Formula; Space group; Case; Method; Remark; Result; observed
FePd3; Pm-3m; constrained to the Ni3Fe lattice; PBEsol; -; "elastic constant C12 609.3 GPa; elastic constant C44 308.0 GPa; highest spin moment of any atom 2.760 μ_B; Poisson's ratio (Hill) 0.364; polycrystalline longitudinal elastic wave velocity v_l 8.052 km s⁻¹; polycrystalline shear wave velocity 3.719 km s⁻¹"; unstrained FePd3 (AuCu3 type, Pm-3m): ordered moment = 2.73 μB (for Fe, literature value, atomic order possibly incomplete)
HgB2TiO6; R-3; biaxially strained by +1.5% in the (0001) plane; MACE-MPA-0 (machine-learned potential); -; "energy relative to the unstrained structure 4.152 meV per atom; average in-plane stress (σ_xx + σ_yy)/2 (tensile > 0) 4.068 GPa"; -
Cd3ZnS4; P-43m; -; r2SCAN; -; volume per atom 23.7 A^3/atom; -
BiZrBaNaO6; F-43m; -; GLLB-SC; -; conduction-band effective mass 0.40 mₑ; -
orthorhombic platinum silicide; -; biaxially strained by -1.2% in the (001) plane; r2SCAN; -; volume per atom 14.9 A^3/atom; unstrained PtSi (Pnma): volume = 14.79 Å³/atom (diffraction)
In7P5As2; R3m; -; PBEsol; -; "length of lattice vector a 4.199 angstrom; length of lattice vector c 72.01 angstrom; ρ 5.023 g/cm³; average nearest-neighbour interatomic distance 2.560 angstrom"; -
ReTaS4; -; two-dimensional (2D) nanosheet; PBE; -; ionization energy 5.71 eV; -
Co6TaGe6; P6/mmm; -; PBE; -; volume per atom 13.1 A^3/atom; -
titanium dioxide(B); C2/m; biaxially strained by -0.8% in the (001) plane; PBE; -; volume per atom 12.1 A^3/atom; unstrained TiO2 (P42/mnm): volume = 10.39 Å³/atom (300 K, diffraction)
GaBaLiF6; P-31c; [0001] axis strained uniaxially by +0.5%; PBE; -; "energy relative to the unstrained structure 0.022 meV per atom; stress along the uniaxial loading direction (positive for tension) 0.290 GPa"; -
MoTaS2Se2; P3m1; -; LAK; doubtful: it includes the strain energy of another functional's geometry; formation energy per atom -0.86 eV atom⁻¹; -
ordered SnS1.5Se0.5; P3m1; +1% equibiaxial strain in (0001), other strain components zero; LDA; -; calculated lowest direct bandgap 0.905 eV; -
HCrSe2; Cmcm; -; LDA; -; "density of states N(E) averaged over approximately E_F ± 0.2 eV 0.172 states/eV per atom; spin polarisation in the vicinity of the Fermi level 97.71 %; highest spin moment of any atom 3.240 μ_B"; -
NiFe2; Fm-3m; -; MACE-MPA-0 (machine-learned potential); -; "VRH shear modulus G 15.91 GPa; modulus of elasticity (Hill average) 45.69 GPa; elastic constant C11 148.6 GPa; elastic constant C12 104.0 GPa; elastic constant C44 12.66 GPa; Poisson's ratio (Hill) 0.436"; -
Ge4Si; Imma; -1% biaxial strain in the (010) plane; Tersoff (force field); -; "energy relative to the unstrained structure 2.581 meV per atom; average in-plane stress (σ_xx + σ_yy)/2 (tensile > 0) -1.903 GPa"; -
ordered Sn0.2Si0.8; R3m; biaxially strained by +1.2% in the (0001) plane; GFN1-xTB (tight binding); -; volume per atom 24.1 A^3/atom; -